Calculated properties

Formula	Space group	Case	Theory	Remark	Volume [Å³ per atom]	experimental value
Sc2MnCdC	P4/mmm	-	PET-OMat-S (machine-learned potential)	not the ground state	16	-
Zr3Ru2Cu	P4/mmm	-	r²SCAN	-	17	-
Na2PtC6N6	P-31m	ε_biax = +1.5% in the (0001) plane	PET-OMAD-S (machine-learned potential)	-	18	-
ScTaO4	Cmmm	uniaxially strained by +2% along [010]	GGA-PBEsol	-	12	-
Al4BN4As	R3m	under an applied pressure of 1 GPa	GGA-PBEsol	-	11	-
KCO2H	Cmcm	ε_biax = +2% in the (100) plane	HSE	-	15	-
SnHg3S4	P-43m	-	GGA-PBEsol	-	27	-
Ag3LaGa2O6	C2/m	uniaxially strained by -2% along [100]	HSE	-	14	-
low-temperature orthorhombic La2NiO4	-	under an applied pressure of 5 GPa	MACE-MPA-0 (machine-learned potential)	doubtful: it relaxed to a cell whose proportions differ from the given one's by over 8%	13	La2NiO4 (Cmce) at ambient pressure: volume = 13.39 Å³/atom (diffraction)
MnP-type PdSi	Pnma	under an applied pressure of 4.5 GPa	PET-OMat-S (machine-learned potential)	-	15	PdSi (Pnma) at ambient pressure: volume = 14.51 Å³/atom (diffraction)
InB6Sb7	R3	-	HSE	-	20	-
β-berlinite (AlPO4)	-	ε_biax = -2% in the (0001) plane	GGA-PBEsol	-	14	unstrained AlPO4 (P3221): volume = 12.88 Å³/atom (298 K, diffraction)
TiV2Mo	Immm	-	HSE	-	15	-
Ta5NbSi4	P4/m	-	GGA-PBEsol	-	16	-
HfMoSe4	Cm	-	rVV10	-	23	-
C16H10ZnN4O2	P-1	uniaxially strained by -1.2% along [100]	r2SCAN+D3(BJ)	-	10	-
Ba3NiO4	R-3c	-	rigid-ion Morse (force field)	-	19	-
scheelite-type CaWO4	-	ε_biax = +2% in the (100) plane	GGA-PBEsol	-	13	unstrained CaWO4 (I41/a): volume = 13.02 Å³/atom (298 K, diffraction)
Pt2AuAl	P4/mmm	-	HSE	-	15	-
In3GaAs2Sb2	Pmm2	ε_biax = +3% in the (001) plane	GAM	-	34	-
CaYPd2As2	P-3m1	-	optB88-vdW	-	21	-
Cu2WCl6	R3	-	rev-vdW-DF2	-	22	-
Pd7Al	Fm-3m	-	DFT-LDA	-	14	-
CuZrP2	P4/nmm	at 6 GPa	r²SCAN	-	14	-